How well do first-principles methods describe h-WO3 (P63/mcm)?

Lattice constant a
- calculated, r2SCAN: 7.451 Å
- expt.: 7.324 Å (powder X-ray diffraction)

Lattice constant c
- calculated, r2SCAN: 7.498 Å
- expt.: 7.663 Å (powder X-ray diffraction)